First-principles data

compound, space group, system, theory, remark, result, expt.
BeO₂, Pa3̄, -, r²SCAN, -, calculated band gap 4.9 eV, -
Ni₅Sn, Cmmm, -, PBEsol, without LO-TO splitting, highest zone-center phonon frequency 271 cm-1, -
MgCN₂, Pnma, at 6 GPa, PET-OMat-S (machine-learned potential), -, mean lattice thermal conductivity at 300 K 16.80 W/(m K); mean lattice thermal conductivity at 300 K with a single isotope of each element 17.34 W/(m K), -
CuAlCOCl₄, P1̄, +1% uniaxial strain along [100], r²SCAN+D3(BJ), -, "energy relative to the unstrained cell 0.108 meV/atom; uniaxial stress, positive in tension 0.126 GPa", -
Be₅Sc, P6/mmm, -, MS2, -, density of states within about 0.2 eV of the Fermi level 0.266 states/eV per atom, -
BaLa2Cu, P4mm, -, optPBE-vdW, -, volume 35 Å³/atom, -
ordered Ga₀.₅Al₀.₅P₀.₅Sb₀.₅, P4̄m2, -, PET-OMAD-S (machine-learned potential), -, shear modulus (Hill average) 33.76 GPa; Young's modulus (Hill average) 85.97 GPa; elastic constant C11 116.1 GPa; elastic constant C12 26.33 GPa; elastic constant C13 47.43 GPa; elastic constant C33 94.12 GPa, -
BaSrCuAs₂, Cmc2₁, +4.5% shear strain between [001] and [010], r²SCAN, doubtful: it relaxed to a cell whose proportions differ from the given one's by over 8%; without LO-TO splitting, highest zone-center phonon frequency 228 cm-1, -
Cs2TlIrCl6, Fm-3m, -, r²SCAN, -, mean electron effective mass 0.44 m_e, -
Ga₂BP₃, Cmc2₁, +1.5% uniaxial strain along [010], r²SCAN, without LO-TO splitting, highest zone-center phonon frequency 683 cm-1, -
CuC2N3, Cmcm, +2% biaxial strain in the (010) plane, HISS, -, calculated smallest direct gap 4.647 eV, -
Cs₂CrF₅, P4/mmm, -, PBEsol, -, bulk modulus 26 GPa, -
Y₂OsAgC, P4/mmm, -, PBEsol, -, volume 19 Å³/atom, -
W₂N, Pmmn, -, SevenNet-0 (machine-learned potential), -, volume 12 Å³/atom, -
Al4P3Sb, P3m1, on the lattice of Ga4P3Sb, r²SCAN, -, calculated band gap 0.6 eV, -
Zr₃Pt₃Ge₂C, I4̄m2, -, mBEEF, -, hole mass (harmonic mean over directions) 0.348 m_e, -
SrCdSn, P6₃mc, -, r²SCAN, without LO-TO splitting, highest zone-center phonon frequency 148 cm-1, -
ordered Al₀.₂₅Ga₀.₇₅P, P3m1, -, ωB97X, -, calculated smallest direct gap 6.728 eV, -
CaNiSn₂Ge, I4mm, -, WC, -, volume 21 Å³/atom, -
RbLiTe, P6̄m2, -, r²SCAN, -, calculated band gap 2.5 eV, -
Ba₂Sc₂O₅, C2/m, -, PBEsol, -, lowest optical phonon at the zone centre (negative if imaginary) 84.18 cm⁻¹, -
Cu₂AgAl₃O₆, C2/m, -, PBEsol, -, transverse speed of sound in a polycrystal 3.716 km/s; elastic Debye temperature 569.5 K, -
HgSnSe, Cmme, +2% biaxial strain in the (001) plane, r²SCAN+rVV10, -, "density of states within about 0.2 eV of the Fermi level 0.112 states/eV per atom; mean in-plane stress, positive in tension 2.048 GPa", -
CuAl, Pm3̄m, +2.4% biaxial strain in the (001) plane, HISS, -, volume 13 Å³/atom, unstrained CuAl (C2/m): volume = 14.03 Å³/atom (diffraction)
trirutile-type MgTa₂O₆, -, +1.6% uniaxial strain along [110], PBEsol, -, lowest optical phonon at the zone centre (negative if imaginary) 16.93 cm⁻¹, -
La₃Tl₃S₃Te₂Se, Cm, -, WC, doubtful: it includes the strain energy of another functional's geometry, formation energy -1.3 eV/atom, -
ordered Cs₁.₅Na₀.₅WO₄, P3̄m1, -, HSE06, -, formation energy -2.2 eV/atom, -
ordered Ba₀.₅Sr₀.₅CO₃, P2₁/m, -, r²SCAN+rVV10, -, formation energy -2.5 eV/atom, -
Sc₂O₃, C2/m, -, MACE-MPA-0 (machine-learned potential), -, volume 12 Å³/atom, Sc2O3 (Ia-3): volume = 11.96 Å³/atom (diffraction)
Y₃RuZn₂, P4/mmm, -, BEEF-vdW, without LO-TO splitting, highest zone-center phonon frequency 191 cm-1, -
AgCrO₂, Cmcm, -, PBEsol+DMFT, -, largest lasting moment of a d shell in the paramagnet 2.881 μB; largest instantaneous moment of a d shell 3.034 μB, -
SnGe₄Si, Imm2, -, GW (G0W0 from r²SCAN), -, calculated band gap 0.7 eV, -